According to HSE06 hybrid DFT, HfSSe (space group P2/m, No. 10) has a computed least direct gap of 1.48 eV.

At the HSE06+D3 level, zinc-blende PoZn shows a computed least direct gap of 0.62 eV, a density of 7.50 g/cm³ and an energy above competing phases of -254 meV/atom. In experiments on PoZn (F-43m), the density is 7.2 g/cm³ (sphalerite).

At the HSE06 hybrid DFT level, CdKP (space group P6$_3$/mmc, No. 194) shows a computed least direct gap of 1.03 eV.

At the HSE06 hybrid DFT level, Ba$_2$CaO$_6$ (space group Immm, No. 71) shows a computed least direct gap of 3.93 eV.

According to HSE06 hybrid DFT, ordered GaSb$_{0.5}$P$_{0.5}$ (space group I$\bar{4}$2d, No. 122) has a computed least direct gap of 1.71 eV.

According to HSE06 hybrid DFT, Br$_5$InSeTi (space group Pc, No. 7) has a computed least direct gap of 2.31 eV.

According to HSE06 hybrid DFT, brannerite-type CdO$_6$V$_2$ has a computed least direct gap of 3.68 eV.

At the HSE06 hybrid DFT level, Br$_2$Cd (space group R$\bar{3}$m, No. 166) shows a computed least direct gap of 4.07 eV.

At the HSE06 hybrid DFT level, GeHf$_3$O$_8$ (space group I$\bar{4}$2m, No. 121) shows a computed least direct gap of 6.57 eV.

At the HSE06 hybrid DFT level, F$_6$Mg$_2$Zn (space group P4$_2$/mnm, No. 136) shows a computed least direct gap of 8.27 eV.

According to r2SCAN meta-GGA, La$_3$O$_5$PTh (space group P3m1, No. 156) has a computed least direct gap of 1.68 eV.

At the HSE06 hybrid DFT level, ClLaO$_4$W (space group Pnma, No. 62) shows a computed least direct gap of 4.80 eV.

According to HSE06 hybrid DFT, Br$_6$PbTh (space group P$\bar{6}$, No. 174) has a computed least direct gap of 4.14 eV.

At the DFT (PBEsol) level, orthorhombic perovskite AlO$_3$Sc shows a computed least direct gap of 4.85 eV.

According to HSE06 hybrid DFT, γ-Mg$_2$O$_4$Si has a computed least direct gap of 7.00 eV. As measured, Mg2O4Si (forsterite, Pnma) has a band gap of 8.7 eV (300 K, normal-incidence specular reflectance).

According to HSE06 hybrid DFT, PbF4 (space group I4/mmm) has a computed least direct gap of 4.03 eV.

At the HSE06+D3 level, KLiO$_6$Sb$_2$ (space group R3, No. 146) shows a computed least direct gap of 2.65 eV, a density of 5.63 g/cm³ and an energy above competing phases of 124 meV/atom.

According to r2SCAN meta-GGA, PtSSi (space group P2$_1$3, No. 198) has a computed least direct gap of 1.83 eV.

At the HSE06 hybrid DFT level, O$_2$ScTeY (space group Cmcm, No. 63) shows a computed least direct gap of 1.77 eV, a density of 5.50 g/cm³ and an energy above competing phases of 41 meV/atom.

At the r2SCAN+rVV10 level, Ca$_2$H$_2$MgO$_2$ (space group I4/mmm, No. 139) shows a computed least direct gap of 3.63 eV.

According to HSE06 hybrid DFT, I$_2$Pm$_2$Sn (space group R$\bar{3}$m, No. 166) (remark: 4f levels left out) has a computed least direct gap of 0.65 eV.

At the HSE06 hybrid DFT level, Nd4O4Se3 (space group Amm2) (remark: 4f levels left out) shows a computed least direct gap of 2.26 eV. In the lab, it shows a band gap of 1.87 eV (diffuse reflectance).

According to HSE06 hybrid DFT, GaNaSiTe$_4$ (space group I$\bar{4}$, No. 82) has a computed least direct gap of 1.19 eV.

At the r2SCAN+rVV10 level, GeO$_2$ (space group I4$_1$/amd, No. 141) shows a computed least direct gap of 3.97 eV. In experiments on GeO2 (rutile, P42/mnm), the band gap is 4.68 eV.

According to HSE06 hybrid DFT, Al$_2$S$_4$Sr (space group I4/m, No. 87) has a computed least direct gap of 4.69 eV.

According to HSE06 hybrid DFT, GeHg$_2$O$_4$ (space group C2/c, No. 15) has a computed least direct gap of 2.58 eV.

According to HSE06 hybrid DFT, RaBaO2 (space group Pmmn) has a computed least direct gap of 3.15 eV.

According to HSE06 hybrid DFT, PbI2 (space group R3m) has a computed least direct gap of 3.19 eV. Measurements on PbI2 (hexagonal, P-3m1) find a band gap of 2.32 eV (298 K).

According to HSE06 hybrid DFT, KO$_3$V (space group Pbcm, No. 57) has a computed least direct gap of 4.65 eV. Measurements on it find a band gap of 3.1 eV (powder, 295 K, diffuse reflectance).

According to r2SCAN meta-GGA, BeK$_2$O$_4$Zn$_2$ (space group Cc, No. 9) has a computed least direct gap of 2.86 eV.

At the HSE06 hybrid DFT level, O$_5$SiSr$_3$ (space group I4/mcm, No. 140) shows a computed least direct gap of 5.59 eV.

According to HSE06 hybrid DFT, AlBaGeH (space group P3m1, No. 156) has a computed least direct gap of 1.64 eV.